Compound	Space group	System	Theory	Remark	Result	experiment
Cd3Mg2SeTe4	R3m	(10-10) plane strained biaxially by +1.6%	DFT (PBEsol)	-	frequency of the lowest Γ-point optical mode (negative values denote imaginary frequencies) 21.05 cm⁻¹	-
iron pyrite (FeS2)	-	at 10 GPa	DFT-LDA	-	volume per atom 11.8 Å3/atom	FeS2 (Pa-3) at ambient pressure: volume = 13.25 Å³/atom (diffraction)
GaIn4P2As3	I-4m2	-	DFT (PBEsol)	-	enthalpy of formation -0.21 eV atom⁻¹	-
Sr2HfSe4	I4/mmm	-	WC	doubtful: it includes the strain energy of another functional's geometry	enthalpy of formation -1.62 eV atom⁻¹	-
AuSrAs	P-6m2	using the SrAuP cell parameters	HISS	-	calculated VBM–CBM gap 0.00 eV	-
Fe8Co2AlSn	I4/mmm	-	PET-OMat-S (machine-learned potential)	-	elastic stiffness c44 102.3 GPa; Poisson's ratio (Hill) 0.238; longitudinal acoustic velocity (polycrystalline average) 5.132 km s⁻¹; transverse wave speed c_T in a polycrystalline solid 3.010 km s⁻¹; θ_D from elastic constants 431.6 K	-
HfTiTa2Ge2	P4mm	-	PET-OMAD-S (machine-learned potential)	-	frequency of the highest optical mode at Γ in the computed cell 255.2 cm⁻¹; mixing enthalpy with respect to P4/nmm HfTaGe and P4/nmm TiTaGe 8.597 meV/atom	-
stannous oxide (SnO)	Pmn21	under +0.75% shear between [100] and [010]	DFT-LDA	-	frequency of the lowest Γ-point optical mode (negative values denote imaginary frequencies) 100.1 cm⁻¹	-
PbCo2Fe	Fm-3m	using the FeCo2Ge cell parameters	TM	-	calculated VBM–CBM gap 0.00 eV	-
Al3GaBAs5	R3m	-	r2SCAN meta-GGA	-	enthalpy of formation -0.36 eV atom⁻¹	-
AlGaSe3	Cc	using the GaAlS3 cell parameters	r2SCAN meta-GGA	-	frequency of the highest optical mode at Γ in the computed cell 440.2 cm⁻¹	-
YBaSb	P4/nmm	-	HSE06 hybrid DFT	-	calculated VBM–CBM gap 0.00 eV	-
AlGaBaSe4	P4/nbm	under biaxial strain of +1.5% in the (001) plane, other dimensions fixed	DFT (PBEsol)	-	E_strain 2.061 meV/atom; direction-averaged in-plane stress σ_ip (positive for tension) 0.927 GPa	-
GaHg2AuTe4	I-42m	-	DFT (PBEsol)	-	bulk modulus B 48 GPa	-
CuLi3Cl4	I-42m	-	r2SCAN meta-GGA	-	elastic stiffness c33 37.94 GPa; elastic stiffness c44 14.36 GPa; Poisson's ratio (Hill) 0.360; longitudinal acoustic velocity (polycrystalline average) 4.318 km s⁻¹; transverse wave speed c_T in a polycrystalline solid 2.020 km s⁻¹; θ_D from elastic constants 249.3 K	-
orthorhombic beryllium silicon nitride	Pna21	(001) plane strained biaxially by -0.8%	DFT (PBEsol)	-	E_strain 1.973 meV/atom; direction-averaged in-plane stress σ_ip (positive for tension) -4.813 GPa	-
GaBa2Te4	P21/m	-	r2SCAN meta-GGA	-	electronic density of states near the Fermi level (within about 0.4 eV) 0.081 states/eV per atom; frequency of the highest optical mode at Γ in the computed cell 219.7 cm⁻¹	-
Ir5Fe	Cmmm	-	DFT-LDA	-	calculated VBM–CBM gap 0.00 eV	-
Pd2CaPAs	I4mm	-	DFT (PBEsol)	-	enthalpy of formation -0.84 eV atom⁻¹	-
Pb3SeTe2	P-3m1	-	HSE06 hybrid DFT	-	calculated VBM–CBM gap 1.03 eV	-
AlWO4	C2/m	(010) plane strained biaxially by -0.5%	HSE06 hybrid DFT	-	calculated VBM–CBM gap 2.34 eV	-
silver orthophosphate (Ag3PO4)	P-3m1	-	PET-OMAD-S (machine-learned potential)	-	frequency of the lowest Γ-point optical mode (negative values denote imaginary frequencies) 48.00 cm⁻¹	-
MoN2	P-6m2	-	mTASK	-	calculated VBM–CBM gap 1.06 eV	-
Nb2CSb MAX phase	P63/mmc	-	optB88-vdW	-	electronic density of states near the Fermi level (within about 0.2 eV) 0.593 states/eV per atom	-